Computed values

Calculations on SiGe [Cm] (-3% uniaxial strain along [100]) with PET-OMat-S (machine-learned potential) yield an energy relative to the unstrained cell of 8.217 meV/atom and a uniaxial stress, positive in tension of -3.973 GPa. With PBEsol, we obtain for Ba2FeO6Sn [P4/mmm] (-2.25% strain along the [001] axis, no transverse cell relaxation) a magnetic moment of 0.35 μB/atom. With PBE, we obtain for N2TaTi [P-6] (biaxially strained by +1.5% in the (0001) plane) a density of states within about 0.4 eV of the Fermi level of 0.374 states/eV per atom. With PBEsol, we obtain for HgMgSeTe [P4/mmm] a density of states within about 0.2 eV of the Fermi level of 0.269 states/eV per atom and a mean Fermi velocity of 7.530 10⁵ m/s. With LDA, we obtain for Te2Zr [Cmc21] a volume of 29.2 Å³/atom. Calculations on AlGaO6Sc2 [Cm] with PBEsol (remark: doubtful) yield a hole mass (harmonic mean over directions) of 1.745 m_e. Calculations on a freestanding sheet of HfMoSe4 with LDA (remark: doubtful: it includes the strain energy of another functional's geometry) yield a formation energy of -0.80 eV/atom. With PET-OMat-S (machine-learned potential), we obtain for N2PSbSr6 [P4/mmm] a bulk modulus of 47 GPa. Calculations on Pd [Fm-3m] with r2SCAN yield an elastic constant C44 of 63.12 GPa, a Poisson's ratio (Hill average) of 0.397, a longitudinal speed of sound in a polycrystal of 4.519 km/s, a transverse speed of sound in a polycrystal of 1.869 km/s and an elastic Debye temperature of 255.4 K. As measured, Pd (Fm-3m) has a C44 of 71.73 GPa (single crystal, 300 K), a Poisson's ratio of 0.39 (polycrystal, 295 K), a longitudinal speed of sound of 4540 m/s, or 4.54 km/s (fcc, 293 K), a transverse speed of sound of 1900 m/s (fcc) and a Debye temperature of 270 K (fcc). Calculations on MgZn7Se8 [Pm] with PBEsol yield a volume of 22.9 Å³/atom. With rigid-ion Morse (force field), we obtain for O2Si [C2] a volume of 17.9 Å³/atom. When O2Si (P3221) is measured, the volume is 12.55 Å³/atom (diffraction). Calculations on CuAl2 [Amm2] (at 1.5 GPa) with PBEsol yield a lattice constant a of 3.985 Å, a lattice constant b of 2.641 Å, a lattice constant c of 18.20 Å, a density of 4.076 g/cm³, a mean distance to the nearest neighbour of 2.528 Å and a mean distance from the Al site to its first shell of neighbours of 2.741 Å. As measured, CuAl2 (θ, I4/mcm) at ambient pressure has a density of 4.36 g/cm³. Calculations on Mg2AgSn2 [I41/amd] (on the lattice of Li2AgSn2) with revTPSS yield a calculated band gap of 0.00 eV. With LDA, we obtain for OZn [P4/mmm] (biaxially strained by +1.2% in the (001) plane) (remark: doubtful) a mean in-plane stress, positive in tension of 6.916 GPa. Calculations on CsBa2AsBr2 [P-6m2] (-0.75% biaxial strain in the (0001) plane) with PET-OMAD-S+D3(BJ) (machine-learned potential) yield an energy relative to the unstrained cell of 0.653 meV/atom and a mean in-plane stress, positive in tension of -0.366 GPa. Calculations on a freestanding sheet of OPb (+3% in-plane uniaxial strain perpendicular to the shortest lattice vector) with r2SCAN yield an electron affinity of 1.83 eV. With r2SCAN, we obtain for delafossite CuAlO2 [R-3m] a calculated smallest direct gap of 2.899 eV. Calculations on Na6O8SiW [P2] (biaxially strained by -0.5% in the (100) plane) with PBEsol yield a lattice constant a of 5.284 Å, a lattice constant b of 6.594 Å, a lattice constant c of 5.591 Å, a density of 4.263 g/cm³, a mean distance to the nearest neighbour of 1.950 Å and a shortest distance from W to its first shell of neighbours of 1.850 Å. With PBE0, we obtain for SnSiC2 [P-4m2] (+2.4% biaxial strain in the (001) plane, other dimensions held) a calculated band gap of 2.93 eV. With r2SCAN, we obtain for SSb2Zn4 [P4/mmm] a density of states within about 0.2 eV of the Fermi level of 0.301 states/eV per atom. Calculations on Br3CsHf [P63/mmc] with PBEsol yield a formation energy of -1.45 eV/atom. With WC, we obtain for O4TiV [Cmmm] a density of states within about 0.2 eV of the Fermi level of 0.483 states/eV per atom, a spin polarisation near the Fermi level of 99.05 % and a largest spin moment on one atom of 0.843 μB. Calculations on Cr3N7Ti4 [C2/m] with SevenNet-l3i5 (machine-learned potential) yield a formation energy of -1.18 eV/atom. With WC, we obtain for Co2FeNi3 [C2/m] a calculated band gap of 0.00 eV. Calculations on HgTe4Zn3 [P3m1] with HSE06 yield a calculated smallest direct gap of 1.089 eV. Calculations on O2PbSn [P4mm] with optB88-vdW yield a volume of 20.6 Å³/atom. Calculations on CuAu-ordered AsGa2P with PBE yield a lowest optical phonon at the zone centre (negative if imaginary) of 88.68 cm⁻¹. With PBEsol, we obtain for AgAs2MnSr [I-4m2] a volume of 21.0 Å³/atom. Calculations on Cs4P4TlV [I222] with SevenNet-0 (machine-learned potential) (remark: without LO-TO splitting) yield a highest zone-center phonon of 445 cm-1. With r2SCAN+rVV10, we obtain for CdSeTeZn [P3m1] a calculated smallest direct gap of 1.092 eV. Calculations on C2MgSc2 [P-6m2] (biaxially strained by +0.5% in the (0001) plane) with revTPSS yield a volume of 15.9 Å³/atom. Calculations on Ni2Pt [I4/mmm] (+1.6% strain along the [110] axis, no transverse cell relaxation) with PET-OMat-S (machine-learned potential) yield an energy relative to the unstrained cell of 3.082 meV/atom and a uniaxial stress, positive in tension of 4.794 GPa.